SrCaFe2O6 (P4/mmm)
functional: DFT (LDA)
calculated band gap: 0.00 eV

W4SeTe7 (P3m1), uniaxial [1-100] strain of -2%
functional: HSE06@PBE
calculated band gap: 0.96 eV

CuAgIn5Sn (P4mm), under 0.5 GPa
functional: DFT (LDA)
calculated band gap: 0.00 eV

Sn3GeO8 (Immm)
functional: TPSS
calculated band gap: 1.18 eV

Li2TaNbO6 (R3), under biaxial strain of +2% in the (0001) plane
functional: DFT-PBE
calculated band gap: 4.06 eV

sodium bismuth sulfide (I41/amd)
functional: DFT-PBEsol
calculated band gap: 0.78 eV
experiment: NaBiS2 (alloy, Fm-3m): band gap = 1.4 eV (nanostructure, optical absorption)

NdGa3 (Pm-3m), -0.8% biaxial strain in the (001) plane
functional: PBEsol+U
calculated band gap: 0.00 eV

Al2PAs (P3m1)
functional: DFT-r2SCAN
calculated band gap: 2.07 eV

ZrSiC2 (P63mc), under biaxial strain of -3% in the (10-10) plane, other dimensions fixed
functional: HSE06@PBE
remark: doubtful: the k-points may have missed a band edge, or a crossing of bands
calculated band gap: 1.32 eV

GeSi2N4 (Imma), under +3.38% shear between [010] and [001]
functional: LAK
calculated band gap: 2.83 eV

B20 ruthenium monosilicide
functional: DFT-HSE06
calculated band gap: 0.75 eV
experiment: band gap = 0.31 eV (activated resistivity)

LiBiO3 (R-3c), on the lattice of LiNbO3
functional: DFT-PBE
calculated band gap: 1.10 eV
experiment: unstrained LiBiO3 (Pccn): band gap = 1.63 eV

ZrGeO4 (P-4m2), at 12 GPa
functional: HSE06@PBE
calculated band gap: 2.79 eV

aluminum (Fm-3m), under 9 GPa
functional: DFT-r2SCAN
calculated band gap: 0.00 eV
experiment: Al (Fm-3m) at ambient pressure: band gap = 0 eV (a metal, no gap)

HfTi3C3N (R3m), under biaxial strain of -1.5% in the (0001) plane
functional: DFT-PBE
calculated band gap: 0.00 eV

Ga7PAs6 (R3)
functional: PBE0
calculated band gap: 2.28 eV

SnGeO4 (Cmmm), under biaxial strain of -1.5% in the (010) plane
functional: DFT-PBEsol
remark: doubtful: the result may owe much to the strain of another method's geometry
calculated band gap: 0.96 eV

Ti4Nb4Si5Ge3 (Pm)
functional: DFT-PBEsol
calculated band gap: 0.00 eV

KBiZr2O6 (Pmm2), uniaxial [010] strain of +1.2%
functional: PBE0@PBE
calculated band gap: 5.44 eV

InGa3PAs3 (Pmm2)
functional: GW (G0W0@PBE)
calculated band gap: 0.84 eV

Zn3S2Se (P3m1), under 1.5 GPa
functional: rSCAN
calculated band gap: 2.24 eV

TaNbO5 (Pmn21), +3% biaxial strain in the (001) plane
functional: HSE06@PBE
calculated band gap: 4.22 eV

MoSSe, nanosheet, uniaxially strained by +3.6% along a shortest lattice vector, transverse dimensions unchanged
functional: GLLB-SC
calculated band gap: 1.68 eV

TiTa2NbCo8 (R3m), -0.8% uniaxial strain along [0001]
functional: r2SCAN+rVV10
calculated band gap: 0.00 eV

KNbO3 (Pm-3m)
functional: DFT-PBE
calculated band gap: 1.52 eV

SnSi2O6 (C2), uniaxial [100] strain of +3%
functional: GW (G0W0@PBE)
calculated band gap: 6.09 eV

Ca2SbCl (P3m1)
functional: GW (G0W0@PBEsol)
calculated band gap: 2.01 eV

Al3PAsSb (P3m1), in the unit cell of Ga3PAsSb
functional: AM05
calculated band gap: 0.45 eV

GeSiO4 (Cmmm)
functional: DFT-HSE06
calculated band gap: 4.74 eV

SnTe (P-6m2)
functional: DFT (LDA)
calculated band gap: 0.00 eV
experiment: SnTe (Fm-3m): band gap = 0.2 eV

W2S3Se (Cm), at 4 GPa
functional: LDA (VWN)
calculated band gap: 0.60 eV

In2PAs (P-4m2), under 2 GPa
functional: DFT-HSE06
calculated band gap: 0.65 eV